Dy2O2S (P-3m1): calculated and measured properties

Lattice constant c
- expt.: 6.603 Å (La2O3 type)
- expt.: 6.556 Å (powder, XRD pattern fitting)
- expt.: 6.597 Å (powder XRD)
- calculated, DFT-PBEsol: 6.506 Å

Formation energy
- expt.: -1762 kJ/mol, or -3.653 eV/atom (formation enthalpy, powder, average of compiled experimental values)
- calculated, r2SCAN+rVV10: -3.615 eV/atom
- calculated, DFT-r2SCAN: -3.559 eV/atom
- calculated, r2SCANh: -3.58 eV/atom

Density
- expt.: 7.88 g/cm³ (X-ray)
- calculated, DFT-PBEsol: 8.133 g/cm³
- calculated, r2SCAN+rVV10: 7.96 g/cm³
- calculated, DFT-r2SCAN: 7.91 g/cm³
- calculated, r2SCANh: 7.94 g/cm³